Calculated properties

YNbO4 (P2/c), started as P2/c by WC (remark: doubtful: it includes the strain energy of another functional's geometry) => formation energy -3.26 eV per atom
Ti (Fm-3m) by CHGNet 0.3.0 (machine-learned potential) => volume 17.4 Å³ per atom; vs observed: Ti (P63/mmc): volume 17.64 Å³/atom (diffraction)
ordered SnS1.25Se0.75 (Cm) by PBE+D3(BJ) => lattice constant a 24.55 Å, lattice constant b 3.733 Å, lattice constant c 6.452 Å, density 5.067 g/cm³, mean distance to the nearest neighbour 2.621 Å, β of the conventional cell 104.9 °
Na2MnAlF7 (Imma) by PBE+U => largest spin moment on one atom 4.670 μB
lithium zinc nitride (LiZnN) (P-43m) by revPBE+D3(BJ) => energy relative to the F-43m order 87.61 meV/atom
KCo2Ga9 intermetallic (P6/mmm) by optB88-vdW => volume 17.7 Å³ per atom
V10Ga3Sn3 intermetallic (P-62m) by PBE => formation energy -0.01 eV per atom
Si2CGe (Cm) by PBE => lattice constant a 11.51 Å, lattice constant b 3.444 Å, lattice constant c 6.248 Å, density 3.828 g/cm³, mean distance to the nearest neighbour 2.042 Å, β of the conventional cell 99.53 °